DFT results

C4H11NO2 (P21/c), at 4.5 GPa | HSE06+D3(BJ) | theoretical E_gap 7.13 eV
LaRuCrSi2 (I-4m2) | HSE12s | theoretical E_gap 0.00 eV
AuAgNi6In4 (P3m1) | PBEsol | theoretical E_gap 0.00 eV
Hf2Sn3S6Se4 (P3m1), at 1 GPa | HSE06+D3 | theoretical E_gap 1.36 eV
Ba2La2O5 (P21/c), +1.5% biaxial strain in the (001) plane | PBE0 | theoretical E_gap 6.00 eV
rutile SnO2 (P42/mnm) | HISS | theoretical E_gap 4.39 eV; vs expt.: band gap = 3.54 eV
Au7AgCuSn3 (Imm2), -2.4% uniaxial strain along [010] | HSE06 | theoretical E_gap 0.00 eV
Ca5Au4Al (P4/mmm), on the lattice of Ca5Au4In | WC | theoretical E_gap 0.00 eV
Ag2Ga2SSe3 (P1), P1 order with 50% unlike pairs | r²SCAN | theoretical E_gap 0.00 eV
HfSnS4 (P-4m2) | TPSS | theoretical E_gap 1.22 eV
Ag2VPO6 (C2/m), -1% biaxial strain in the (100) plane | PBEsol | theoretical E_gap 1.40 eV
stannite Cu2HgSnS4, -2% biaxial strain in the (001) plane | HSE06 | theoretical E_gap 0.83 eV; vs expt.: unstrained Cu2HgSnS4 (I-42m): band gap = 0.83 eV (powder, UV/Vis/NIR diffuse reflectance)
TaFeGa5 (P4/mmm), -2.25% biaxial strain in the (001) plane | AM05 | theoretical E_gap 0.00 eV
RbCdCl2Br (P4/mmm), -1% uniaxial strain along [001] | HSE06 | theoretical E_gap 2.60 eV
pyrochlore Bi2Sn2O7, -1% uniaxial strain along [110] | HSE06 | theoretical E_gap 3.85 eV; vs expt.: unstrained Bi2Sn2O7 (phase not stated): optical gap = 2.75 eV (Tauc plot, hydrothermal powder, UV-vis diffuse reflectance)
La3PbB (Pm-3m), on the lattice of Tm3PbB | PBEsol+U+SOC | theoretical E_gap 0.00 eV
alpha-Zn2V2O7 (C2/c) | HSE06 | theoretical E_gap 4.27 eV
Ti3Au (P4/mmm) | r2SCAN+rVV10 | theoretical E_gap 0.00 eV; vs expt.: Ti3Au (A15, Pm-3n): band gap = 0 eV (a metal, no gap)
KLaZrSnO6 (I-4), +2% biaxial strain in the (110) plane | LDA | theoretical E_gap 3.31 eV
TiVIr6 (P-6m2) | r²SCAN | theoretical E_gap 0.00 eV
C2H6P10S2 (P-1) | HISS | theoretical E_gap 0.00 eV
Y2TaNbO8 (P2), on the lattice of In2TaNbO8 | PBEsol | theoretical E_gap 3.70 eV
A7 P (R-3m), +1% uniaxial strain along [1-100], other dimensions held | r2SCAN+D3(BJ) | theoretical E_gap 0.00 eV; vs expt.: unstrained P (black phosphorus (orthorhombic), Cmce): band gap = 0.33 eV (4.4 K, scanning tunneling spectroscopy)
KAlSiO4 (I-4), -1.5% biaxial strain in the (001) plane, other dimensions held | r2SCAN0 | theoretical E_gap 7.62 eV